Calculated properties

Formula, Symmetry, System, Functional, Remark, Result, observed
Mg2Hg3STe4, R3m, -, MACE-MPA-0 (machine-learned potential), -, E_form -0.44 eV/atom, -
PbSn2Se3, "P-3m1, trigonal", -, PBEsol, -, G_Hill 31.59 GPa; polycrystalline Young's modulus (Hill) 79.53 GPa; c11 95.43 GPa; c12 26.83 GPa; c13 42.62 GPa; c33 79.19 GPa, -
Ti4TaPd3, "P4/mmm, tetragonal", -, PBEsol, -, atomic volume 15.6 Å^3/atom, -
Mg3Sc6Hf2Ti, Cmmm, -, r2SCAN, -, avg. distance from Ti to its 12 NNs 3.141 angstrom, -
InGa3Al2As6, "Cm, monoclinic", -, PET-OMAD-S (machine-learned potential), -, atomic volume 23.7 Å^3/atom, -
theta-Al2Cu, -, -, r2SCAN, -, density of states N(E) averaged over approximately EF ± 0.2 eV 0.317 states/eV per atom; G_Hill 43.84 GPa; polycrystalline Young's modulus (Hill) 116.6 GPa; c11 189.1 GPa; c12 85.73 GPa; c13 68.71 GPa, "shear modulus 41.4 GPa (4.2 K, ultrasonic pulse-echo), Young's modulus 109.9 GPa (theta phase, 4.2 K, pulse-echo-overlap ultrasound)"
TiWCoCu, "Pmmm, orthorhombic", -1% [001] uniaxial strain, HSE06, -, computed band-gap energy 0.00 eV, -
LaYGa2Si2, "P-3m1, trigonal", -, HSE06, doubtful: it includes the strain energy of another functional's geometry, E_form -0.75 eV/atom, -
BaCaCu4Si4N2, "Cmmm, orthorhombic", -, PBEsol, -, density of states N(E) averaged over approximately EF ± 0.4 eV 0.298 states/eV per atom; frequency of the highest optical mode at Γ in the computed cell 967.3 cm^-1, -
Sr2CdAu, "Amm2, orthorhombic", keeping the Sr2MgAu lattice, r2SCAN, -, mean nearest-neighbour (NN) spacing 3.142 angstrom; Cd-site bond length averaged over the 2 nearest neighbours 2.876 angstrom, -
YSc3Cu4Si4, "C2/m, monoclinic", -, PBEsol, -, atomic volume 16.1 Å^3/atom, -
Ac4N2O3, "C2/m, monoclinic", -, r2SCAN, -, E_form -2.47 eV/atom, -